Computed values

Cd₄SeTe₃ [No. 8], +2.4% biaxial strain in the (100) plane by PBE -> calculated energy gap 0.38 eV
ScTlS₂ [No. 194], -2% biaxial strain in the (10-10) plane by r2SCAN -> lattice constant c 14.66 Å, ρ 5.759 g/cc, average nearest-neighbour interatomic distance 2.719 Å, shortest bond length from Tl to its first coordination sphere 3.136 Å, longest center-to-vertex distance in the Tl coordination polyhedron 3.154 Å, strain perpendicular to the (101̄0) plane 1.386 %; vs observed: unstrained ScTlS2 (P63/mmc): a = 3.761, c = 14.942 Å (powder)
SiGe₃O₈ [No. 5], -2% uniaxial strain along [010] by HSE06 -> calculated energy gap 5.80 eV
kesterite-type MgCu₂SnS₄, +0.75% uniaxial strain along [001] by GLLB-SC -> calculated energy gap 1.49 eV; vs observed: MgCu2SnS4 (I-4): band gap = 1.55 eV (film, optical absorption)
GeSi3O8 [C2], -1% biaxial strain in the (001) plane by PBE+D3(BJ) -> calculated energy gap 4.64 eV
Ge5Se2Te3 [R-3m] by PBEsol -> formation energy from the elements -0.14 eV atom⁻¹
Nb₃TiO₈ [No. 10], +1.5% uniaxial strain along [001] by PBEsol -> electronic density of states near the Fermi level (within about 0.4 eV) 0.463 states/eV per atom, E_strained − E_unstrained 1.079 meV per atom, σ (uniaxial, tension positive) 2.117 GPa
NbSTe [No. 187] by r2SCAN+rVV10 -> electronic density of states near the Fermi level (within about 0.2 eV) 1.093 states/eV per atom
MoSeTe [No. 187] by optB88-vdW -> hole eff. mass (directional harmonic avg.) 1.072 m_e
ZrTi₃O₈ [No. 115], -1.5% uniaxial strain along [001] by rigid-ion Morse (force field) -> volume per atom 12.1 Å³/atom
Ti₂NiSi₃ [No. 21] by PET-OMat-S (machine-learned potential) -> formation energy from the elements -0.44 eV atom⁻¹
W₂Mo₂SeTe₇ [No. 156], -3% biaxial strain in the (0001) plane by optB88-vdW -> volume per atom 25.3 Å³/atom